At the HISS+SOC level, CaLa₂O₆Zr (space group R3̄) shows a computed minimum direct energy gap of 6.744 eV.
According to r2SCAN, AlInPSb (space group P3m1) has a computed minimum direct energy gap of 0.185 eV.
At the r2SCAN level, the (1 0 0) facet of Al₃Ga₂Sb₅ (space group I4̄m2) (6.5 Å thick film) shows a computed minimum direct energy gap of 0.751 eV.
At the PBEsol level, the (0 0 1) facet of aragonite calcium carbonate (7.9 Å thick film) shows a computed minimum direct energy gap of 4.180 eV.
According to HSE06, PoGa2Se4 (space group I4/m) has a computed minimum direct energy gap of 2.600 eV.
At the HSE06 level, the (0 1 0) facet of Cs₂SnTe₄Zn₂ (space group C2/m) (4.5 Å thick film) shows a computed minimum direct energy gap of 2.060 eV.
According to optPBE-vdW, ScTe₃Y (space group P2₁/m) has a computed minimum direct energy gap of 0.596 eV.
At the r2SCAN level, the (010) surface of LiLa2O3H (space group Immm) (7.5 Å film) shows a computed minimum direct energy gap of 3.280 eV.
At the HSE06 level, Ga₂In₃P₃Sb₂ (space group Cm) shows a computed minimum direct energy gap of 0.666 eV.
At the HISS level, the (1 0 0) facet of AgCaS₃Y (space group P2₁/m) (21.9 Å thick film) shows a computed minimum direct energy gap of 2.045 eV.
According to HSE06, the (1 0 0) facet of Ga₂In₂S₃Se₃ (space group C2) (14.3 Å thick film) has a computed minimum direct energy gap of 1.155 eV.
According to LDA, S₃SeW₂ (space group Pc) has a computed minimum direct energy gap of 1.654 eV.
At the LDA level, the (0 0 1) facet of O₃OsSr (space group C2/m) (8.2 Å thick film) shows a computed minimum direct energy gap of 0.197 eV.
At the HSEsol level, potassium uranate (space group I4/mmm) shows a computed minimum direct energy gap of 4.137 eV.
According to HSEsol, AlBMn (space group C2/m) has a computed minimum direct energy gap of 1.282 eV.
According to EV93, AlGaN₂ (space group Pna2₁) has a computed minimum direct energy gap of 3.399 eV.
According to HSE06, the (1 0 0) facet of BaNOY (space group Pca2₁) (10.7 Å thick film) has a computed minimum direct energy gap of 1.897 eV.
At the HSE06 level, the (1 0 0) facet of hafnia (space group Pbcn) (9.8 Å thick film) shows a computed minimum direct energy gap of 5.532 eV. Experiment gives bulk HfO2 (monoclinic, P21/c) a smallest direct gap of 5.61 eV (powder, 300 K, diffuse reflectance).
According to LDA, the (11-20) surface of CuH (space group P63mc) (8.5 Å film) has a computed minimum direct energy gap of 0.907 eV.
According to HSE06+D3(BJ), lanthanum iodide (space group Cmcm) has a computed minimum direct energy gap of 2.912 eV.
At the PBEsol level, the (1 0 0) facet of Ca₂O₃Zn (space group Cmc2₁) (11.2 Å thick film) shows a computed minimum direct energy gap of 2.167 eV.
At the GW (G0W0 from r²SCAN) level, the (1 0 1) facet of Bi₂CaF₈ (space group I4/mmm) (10.0 Å thick film) shows a computed minimum direct energy gap of 7.735 eV.
At the LDA level, Co₂NbSb₂Sc (space group Pmn2₁) shows a computed minimum direct energy gap of 0.918 eV.
According to HISS, a 2D form of HfPtSe₆Sn (space group R3) (2 layers thick) has a computed minimum direct energy gap of 2.260 eV and a directional harmonic mean hole mass ⟨1/mh*⟩⁻¹ of 0.345 m0.